Simulation summary

Bi2Mo3O12 (space group P21/c) was studied in HSE06, corrected for spin-orbit coupling, where its calculated minimum direct band gap equals 3.75 eV. Experimentally, it has a band gap of 2.88 eV.
Within RPBE, cubic trisilver phosphate is found to have a calculated minimum direct band gap of 0.38 eV.
Within hybrid DFT (HSE06), paramelaconite (Cu₄O₃) is found to have a calculated minimum direct band gap of 2.49 eV. Measurements on Cu4O3 (paramelaconite, I41/amd) find a smallest direct gap of 1.37 eV (film, 300 K, UV-Vis-NIR transmission and reflectance).
magnesiochromite (magnesium chromite) was studied in optB86b-vdW, where its calculated minimum direct band gap equals 1.74 eV. In the lab, MgCr2O4 (Fd-3m) shows an optical gap of 1.95 eV (nanostructure, diffuse reflectance).
Within HISS, Ba₂SmInTe₅ (space group #36) (r2SCAN+rVV10 optimized structure) (remark: 4f levels left out) is found to have a calculated minimum direct band gap of 1.61 eV.
c-boron monoarsenide (based on the r2SCAN crystal structure) was studied in DD-r²SCANH with spin-orbit coupling, where its calculated minimum direct band gap equals 3.81 eV. As measured, BAs (F-43m) has a smallest direct gap of 4.12 eV (298 K, ellipsometry).
LiBH4 (space group Pnma) was studied in HSEsol, where its calculated minimum direct band gap equals 8.26 eV.
BiCu₃S₃ (space group #19) (based on the r2SCAN crystal structure) was studied in LC-ωPBE, where its calculated minimum direct band gap equals 6.36 eV. Experiment gives BiCu3S3 (P212121) a smallest direct gap of 1.18 eV (film, 80 K, optical absorption onset).
scheelite-type sodium metaperiodate was studied in HSEsol, where its calculated minimum direct band gap equals 4.06 eV.
Within LC-ωPBE, NaAsS₂ (space group #14) (based on the r2SCAN crystal structure) is found to have a calculated minimum direct band gap of 6.53 eV. As measured, it has a band gap of 2.23 eV.
Within AM05, LiOH (anhydrous lithium hydroxide) (space group #129) is found to have a calculated minimum direct band gap of 4.04 eV.
Within DD-r²SCANH with spin-orbit coupling, cubic perovskite barium zirconium oxide (based on the r2SCAN crystal structure) is found to have a calculated minimum direct band gap of 5.80 eV. Experimentally, BaZrO3 (Pm-3m) has a smallest direct gap of 4.86 eV (cubic perovskite, UV-visible transmittance).
Within revPBE, Na₃Li(SO₄)₂·6H₂O (space group #161) is found to have a calculated minimum direct band gap of 5.01 eV.
Cr₂(SO₄)₃ (chromic sulphate) (space group #148) was studied in rev-vdW-DF2, where its calculated minimum direct band gap equals 1.88 eV.
TeI₄ (tellurium(IV) iodide) (space group #141) was studied in r²SCAN-L, where its calculated minimum direct band gap equals 1.81 eV.
manganocolumbite (manganese(II) niobate) was studied in r²SCAN+rVV10, where its calculated minimum direct band gap equals 2.01 eV.
Within QSGW, CsCl-type caesium bromide (r2SCAN+rVV10 optimized structure) is found to have a calculated minimum direct band gap of 8.34 eV. As measured, it has a band gap of 7.3 eV.
Within DFT (PBE), K₂AgIn₃Se₆ (space group #15) is found to have a calculated minimum direct band gap of 1.05 eV.
Within HSE06+D3, SmScO3 (space group Pnma) (remark: 4f levels left out) is found to have a calculated minimum direct band gap of 6.31 eV. As measured, SmScO3 (Pnma) has an optical gap of 5.55 eV (from extrapolating the direct absorption edge, at an unstated temperature, by spectroscopic ellipsometry, on a film).
Within r²SCAN0, Heusler Ru₂TiSn (space group #225) is found to have a calculated minimum direct band gap of 1.45 eV.
rock-salt magnesium monosulfide was studied in DFT (PBEsol), where its calculated minimum direct band gap equals 3.69 eV.
Within HLE17, CdP₄ (cadmium tetraphosphide) (space group #14) (based on the r2SCAN crystal structure) is found to have a calculated minimum direct band gap of 1.38 eV. Measurements on it find an optical gap of 1.0 eV (monoclinic, polycrystal, 300 K, optical absorption edge).
K3B6O10Cl (space group R3m) was studied in hybrid DFT (HSE06), where its calculated minimum direct band gap equals 6.91 eV.
h-terbium indate (based on the r2SCAN crystal structure) was studied in an optimally tuned hybrid (remark: 4f levels left out), where its calculated minimum direct band gap equals 4.49 eV.
Within HSE06+D3, KCN (space group Pmmn) is found to have a calculated minimum direct band gap of 7.12 eV.
Within hybrid DFT (HSE06), Ba₂GdInSe₅ (space group #36) is found to have a calculated minimum direct band gap of 2.08 eV. As measured, it has a band gap of 2.24 eV (diffuse reflectance).
Within HSE06+D3, OsSe2 (space group Pa-3) is found to have a calculated minimum direct band gap of 0.89 eV.
K2Mn(SO4)2·2H2O (space group P-1) (on the r2SCAN+U structure) was studied in CAM-B3LYP, where its calculated minimum direct band gap equals 9.18 eV.
Within GLLB-SC, rutile manganous fluoride (r2SCAN+U relaxed structure) is found to have a calculated minimum direct band gap of 6.78 eV. Experimentally, it has a band gap of 9.0 eV (rutile).
hexagonal lanthanum tribromide was studied in PBE+D3, where its calculated minimum direct band gap equals 3.12 eV. When LaBr3 (P63/m) is measured, the optical gap is 5.4 eV (10 K, synchrotron luminescence excitation spectra).
Within r²SCAN+D4, α-spodumene (LiAlSi₂O₆) is found to have a calculated minimum direct band gap of 6.62 eV.
orthorhombic beryllium silicon nitride was studied in DFT (r2SCAN), where its calculated minimum direct band gap equals 5.97 eV.